Simulation summary

crystal, symmetry, system, functional, result, observed
Ba2Au, P-3m1, -, SOGGA, ΔHf -0.41 eV/atom, -
Sr4Au4Bi3Sb, P-43m, -, GGA-PBEsol, volume 28.9 Å³/atom, -
LaAu2In2, I4/mmm, -, PET-OMat-S (machine-learned potential), "C44 21.17 GPa; Hill-averaged Poisson ratio 0.419; speed of sound (longitudinal, polycrystalline) 3.003 km/s; shear sound speed (polycrystalline) 1.124 km/s; elastic Debye temperature θD 130.6 K", -
Nowotny–Juza lithium zinc phosphide, -, P = 6 GPa, HSE, calculated E_gap 1.82 eV, LiZnP (F-43m) at ambient pressure: band gap 2.04 eV (optical measurement at room temperature)